Cd2Hg8Se3STe6 in Pm / SCAN0 / calculated band gap 0.5 eV
NbS2 in I41/a / hybrid DFT (HSE06) / calculated band gap 0.8 eV [measured: NbS2 (P63/mmc): band gap 0 eV (a metal, no gap)]